First-principles data

Q: What does DFT (PBEsol) give for perovskite lanthanum indium oxide?
A: The E_form is -2.57 eV/atom.

Q: What does DFT-LDA give for NaCrSi2O6 in C2/c (remark: in its own antiferromagnetic order)?
A: The magnetic moment is 0.00 μ_B/atom.

Task: estimate the RPBE result for rhombohedral tetraboron carbide.
Answer: mean atomic volume 7.5 Å3/atom

Q: What does r2SCAN+D3 give for α-ditantalum carbide?
A: The mean atomic volume is 13.7 Å3/atom.
Experimentally, Ta2C (P-3m1) has a volume of 13.77 Å³/atom (293 K, diffraction).